## In2PdZn3Zr2 (P-4m2, No. 115)
r2SCAN results
cell volume per atom: 18 Å³ per atom

## KMg4Sb3 (P4/mmm, No. 123)
LDA results
cell volume per atom: 29 Å³ per atom

## I2Rb (I4/mmm, No. 139)
r2SCAN results
cell volume per atom: 51 Å³ per atom

## AlGa2Sb3 (I-4m2, No. 119)
r2SCAN results
cell volume per atom: 29 Å³ per atom

## HfPtSSe3 (P3m1, No. 156)
LDA results
cell volume per atom: 21 Å³ per atom

## AlBa2BrO3 (P4/nmm, No. 129)
PBEsol results
cell volume per atom: 18 Å³ per atom

## CdNaO4P (I-4, No. 82)
r2SCAN results
cell volume per atom: 15 Å³ per atom
measured: CdNaO4P (Pna21): volume 12.71 Å³/atom (diffraction)

## orthorhombic tridymite (SiO2) (C2221), at 3 GPa
r2SCAN results
cell volume per atom: 13 Å³ per atom
measured: SiO2 (C2221) at ambient pressure: volume 15.08 Å³/atom (diffraction)

## Al2NP (P3m1, No. 156)
r2SCAN results
cell volume per atom: 15 Å³ per atom

## Rb2CrCl4 (I4/mmm)
r2SCAN+rVV10 results
cell volume per atom: 28 Å³ per atom
measured: volume 29.78 Å³/atom (diffraction)

## RbBa2TaO5 (Immm), +1.6% biaxial strain in the (010) plane
SevenNet-l3i5+D3(BJ) (machine-learned potential) results
cell volume per atom: 18 Å³ per atom

## GeO4Ti (I-4m2, No. 119), under biaxial strain of +1.2% in the (001) plane
PBEsol results
cell volume per atom: 11 Å³ per atom

## Al3AsGaSb3 (P3m1, No. 156)
HISS+SOC results
cell volume per atom: 27 Å³ per atom

## Be2Hg2MgS5 (Imm2, No. 44)
SCAN+rVV10 results
cell volume per atom: 20 Å³ per atom

## BiGeO5Sb (Cm, No. 8), uniaxial [001] strain of +2.4%
r2SCAN results
cell volume per atom: 15 Å³ per atom

## Br3ClH3I2Li3 (Cm, No. 8), under biaxial strain of +0.5% in the (001) plane
MACE-MPA-0+D3(BJ) (machine-learned potential) results
cell volume per atom: 25 Å³ per atom

## AgBaSn (P4/nmm, No. 129)
HSE06 results
cell volume per atom: 32 Å³ per atom

## Mo3Ti (Immm, No. 71)
LDA results
cell volume per atom: 15 Å³ per atom

## Cd2HgSe3 (Cc, No. 9)
HSE06 results
cell volume per atom: 29 Å³ per atom

## AgPtW (P4/nmm, No. 129), under biaxial strain of -1.2% in the (001) plane
HSEsol results
cell volume per atom: 15 Å³ per atom

## CMgTi3 (Pm-3m, No. 221)
r2SCAN results
cell volume per atom: 15 Å³ per atom

## PdSi2Ta2 (Immm, No. 71)
HSE06 results
cell volume per atom: 15 Å³ per atom

## NbIrCo2 (P4/mmm), +0.8% biaxial strain in the (110) plane
PET-OMat-S (machine-learned potential) results
cell volume per atom: 13 Å³ per atom

## NiPtRu2 (Cmmm, No. 65), under biaxial strain of +1.6% in the (100) plane
vdW-DF3-opt2 results
cell volume per atom: 14 Å³ per atom